HSE06 predicts that SrMnGe (strontium manganese germanide) (P4/nmm, #129) has a net spin moment of 1.28 Bohr magnetons per atom.

HSE06 gives Mg3BN3 (P4/mmm, #123) (+1.5% strain applied along the [001] axis) a cell volume per atom of 10.7 Å³ per atom. In the lab, unstrained Mg3BN3 (P63/mmc) shows a volume of 12.46 Å³/atom (diffraction).

HSE06 gives CuGa2PSe2 (I-4m2) (on the lattice of CuIn2PSe2) a calculated energy gap of 0.56 eV.

TM predicts that intermetallic ScMnPt2 (P4/mmm, #123) ((001) plane strained biaxially by -1.2%) has a density of states within about 0.2 eV of the Fermi energy of 0.352 states/eV per atom, a mean Fermi velocity ⟨v_F⟩ of 4.729 10⁵ m/s, a DOS spin polarization near E_F of -82.40 % and a maximum spin magnetic moment on a single atom of 3.604 Bohr magnetons.

r²SCAN predicts that P2Ir2O7 (Fd-3m, #227) has an optical reflectance for 589 nm light of 30.36 %, an index of refraction at 589 nm of 2.192, an absorption index k at 589 nm of 1.550, an index of refraction at 193 nm of 1.983 and an absorption index k at 193 nm of 1.848.

r2SCAN+SOC predicts that Zr2RuGe2 (zirconium ruthenium germanide) (P4/mbm, #127) (-0.5% strain applied along the [110] axis) has a cell volume per atom of 17.4 Å³ per atom.

rVV10 predicts that C10H4Br4N2 (Cc, #9) (pressurized to 4 GPa) (remark: without LO-TO splitting) has a highest-frequency Γ mode without LO–TO splitting of 3176 1/cm.

LDA gives PuSi3 (Pm-3m) (remark: not the ground state) a net spin moment of 1.01 Bohr magnetons per atom.

MACE-MPA-0 (machine-learned potential) predicts that FeNi5 (C2/m) has a lowest zone-center optical phonon frequency (negative if imaginary) of 130.1 1/cm.

PBEsol gives intermetallic Ru2Co2Cu (I4mm, #107) a compression modulus of 252 GPa.

r2SCAN+D3(BJ) gives C10H10Br2O2 (Cc, #9) a directionally averaged hole effective mass (harmonic mean) of 3.057 m_0.

r²SCAN predicts that Pb3Ag2Zn2P4 (lead silver zinc phosphide) (P-3m1, #164) has a cell volume per atom of 21.8 Å³ per atom.

r²SCAN gives intermetallic CoAgCu2 (Pmm2, #25) a cell volume per atom of 12.9 Å³ per atom.

MEAM (force field) predicts that NiPt (Pmma) (at 3 GPa) has a cell volume per atom of 12.9 Å³ per atom.

PBEsol gives intermetallic Co2Fe4Ni3 (C2/m, #12) a ⟨d_NN⟩ (Fe site, 12-fold coordination) of 2.483 Å.

PBEsol predicts that WMoP2As2 (Cm, #8) has an E_f of -0.39 eV atom⁻¹.

BLYP predicts that intermetallic NbCoPtAl (F-43m, #216) has a density of states within about 0.2 eV of the Fermi energy of 0.905 states/eV per atom, a mean Fermi velocity ⟨v_F⟩ of 2.358 10⁵ m/s, a DOS spin polarization near E_F of -56.75 % and a maximum spin magnetic moment on a single atom of 1.278 Bohr magnetons.

PBEsol gives PbMgS2 (lead magnesium sulfide) (P3m1, #156) (pressurized to 2 GPa) a calculated energy gap of 0.95 eV.

r²SCAN predicts that V4InC2As (P-6m2) has an E_f of -0.56 eV atom⁻¹.

MACE-MPA-0 (machine-learned potential) predicts that gamma-Ti3O5 ([010]–[100] shear strain: +4.5%) has a strain energy E_s of 3.765 meV/atom and a shear component of the stress tensor of 2.496 GPa.

r²SCAN gives In3Al3As5Sb (P3m1, #156) (fixed In3Al3P5Sb cell) a median optical transition energy E_med of 4.513 eV.

HSEsol gives C28H12F4N4O2S2 (P-1, #2) (remark: doubtful) a directionally averaged hole effective mass (harmonic mean) of 2.334 m_0.

MACE-MPA-0 (machine-learned potential) gives intermetallic ReRh5Ni2 (I4/mmm, #139) (pressurized to 16 GPa) a cell volume per atom of 12.9 Å³ per atom.

HSE06 gives BeZnSe2 (beryllium zinc selenide) (Cm, #8) (+0.8% strain applied along the [010] axis) a cell volume per atom of 20.0 Å³ per atom.

LDA predicts that Sc3Co2Ag3 (P-62m) has a density of states within about 0.2 eV of the Fermi energy of 0.613 states/eV per atom.

optPBE-vdW gives PdRuF6 (P-3) a calculated energy gap of 0.00 eV.

rVV10 gives C8H18N2O4 (C2/m, #12) (pressurized to 1 GPa) a lowest zone-center optical phonon frequency (negative if imaginary) of -109.0 1/cm.

r²SCAN gives Mg6SeS2Te3 (P31m) a cell volume per atom of 28.4 Å³ per atom.

LDA gives intermetallic CoIrNi2Cu2 (C2/m, #12) (fixed CoIrPt2Cu2 cell) a calculated energy gap of 0.00 eV.

r2SCAN+rVV10 gives MgSnSi2O6 (R-3, #148) (R3 ordering, 25% unlike pairs) a calculated energy gap of 2.15 eV.

SevenNet-l3i5 (machine-learned potential) gives RbNdO2 (rubidium neodymium oxide) (R-3m, #166) a cell volume per atom of 19.3 Å³ per atom. Experimentally, RbNdO2 (R-3m) has a volume of 18.70 Å³/atom (diffraction).

WC predicts that ScHf3C2O2 (P3m1, #156) has a calculated energy gap of 0.00 eV.